According to rev-vdW-DF2, RbAlPH (space group P63mc) has a cell volume per atom of 22 Å³/atom.

According to BEEF-vdW, NbZn₂Ga (space group P4/mmm) has a cell volume per atom of 16 Å³/atom.

According to DFT-HSE06, ZrInZn₂ (space group P4/mmm) has a cell volume per atom of 18 Å³/atom.

At the DFT-HSE06 level, VInF₃ (space group Pm3̄m) (-3% (111) biaxial strain) shows a cell volume per atom of 15 Å³/atom.

According to PET-MAD-S 1.6 (machine-learned potential), Nb₆Al₂InC₃ (space group Cm) has a cell volume per atom of 15 Å³/atom.

Experiment gives unstrained CoSi2 (Fm-3m) a volume of 12.87 Å³/atom (diffraction). According to DFT-r2SCAN, fluorite-type cobalt disilicide (space group Fm3̄m) (+3% (110) biaxial strain) has a cell volume per atom of 13 Å³/atom.

According to DFT-r2SCAN, Sc₃In₃Ga₂N₈ (space group P2/m) (+2.4% (010) biaxial strain) has a cell volume per atom of 12 Å³/atom.

In experiments on unstrained BaNiO3 (P63/mmc), the volume is 13.20 Å³/atom (diffraction). At the SevenNet-0 (machine-learned potential) level, 2H-barium nickel trioxide (space group P6₃/mmc) (-1% uniaxial strain parallel to [0001]) shows a cell volume per atom of 14 Å³/atom.

In experiments on Ti3C2Si (P63/mmc), the volume is 12.06 Å³/atom (diffraction). According to DFT-r2SCAN, α-Ti₃C₂Si has a cell volume per atom of 12 Å³/atom.

At the DFT (LDA) level, Y₂C₃N₆ (space group C2/m) shows a cell volume per atom of 12 Å³/atom.

At the DFT-PBEsol level, SrPbN₂ (space group I4̄2d) shows a cell volume per atom of 18 Å³/atom.

According to MS1, Na2BrCl (space group Cmmm) has a cell volume per atom of 33 Å³/atom.

According to DFT-HSE06, Au₃Pd (space group P6₃/mmc) has a cell volume per atom of 17 Å³/atom.

According to DFT-HSE06, Ca₃MgCu₂ (space group P4/mmm) has a cell volume per atom of 26 Å³/atom.

According to DFT-r2SCAN, Ga₂Al₂AsN₃ (space group P3m1) has a cell volume per atom of 14 Å³/atom.

According to DFT-r2SCAN, CsNaTe (space group P4/nmm) has a cell volume per atom of 41 Å³/atom.

According to PET-OMat-S (machine-learned potential), Li2MgHgN2 (space group R3m) has a cell volume per atom of 12 Å³/atom.

According to SG4, Ba₂CN₂Br₂ (space group C2/m) has a cell volume per atom of 26 Å³/atom.

At the DFT (LDA) level, Hg₂SiGeP₄ (space group I4̄) shows a cell volume per atom of 21 Å³/atom.

According to rVV10, InSiS3 (space group P-31m) (+1% biaxial strain in the (0001) plane) has a cell volume per atom of 23 Å³/atom.

According to DFT-r2SCAN, ZrRuNiZn (space group F4̄3m) has a cell volume per atom of 15 Å³/atom.

In experiments on unstrained ZnO (P63mc), the volume is 11.90 Å³/atom (298 K, diffraction). At the Tersoff (force field) level, zinc monoxide (space group F4̄3m) (-1.2% uniaxial strain parallel to [001]) shows a cell volume per atom of 12 Å³/atom.

According to PET-OMat-S (machine-learned potential), stannite Cu₂CdSnTe₄ has a cell volume per atom of 31 Å³/atom.

At the PET-OMat-S (machine-learned potential) level, Ta₂NbTi₃C₃ (space group P3m1) shows a cell volume per atom of 14 Å³/atom.

At the MACE-MPA-0 (machine-learned potential) level, KTlLi₃I₅ (space group Cm) shows a cell volume per atom of 36 Å³/atom.

At the BEEF-vdW level, Zr₄S₃SeTe₄ (space group P3m1) shows a cell volume per atom of 30 Å³/atom.

According to SevenNet-l3i5+D3(BJ) (machine-learned potential), GeSbTe₃ (space group R3̄) has a cell volume per atom of 31 Å³/atom.

According to DFT-PBEsol, GaRh₃ (space group I4/mmm) has a cell volume per atom of 14 Å³/atom.

According to DFT-HSE06, Cu10SnGe (space group C2/m) (at 1.5 GPa) has a cell volume per atom of 13 Å³/atom.

Experimentally, LiAlO2 (P41212) has a volume of 10.52 Å³/atom (diffraction). At the PET-OMat-S (machine-learned potential) level, alpha-LiAlO2 (space group R-3m) shows a cell volume per atom of 8 Å³/atom.

At the DFT (LDA) level, HgSnS (space group Pmn2₁) (remark: doubtful: it relaxed to a cell whose proportions differ from the given one's by over 8%) shows a cell volume per atom of 25 Å³/atom.

At the PET-OMAD-S (machine-learned potential) level, Be3HgTe4 (space group P-43m) (+1.5% biaxial strain in the (110) plane) shows a cell volume per atom of 25 Å³/atom.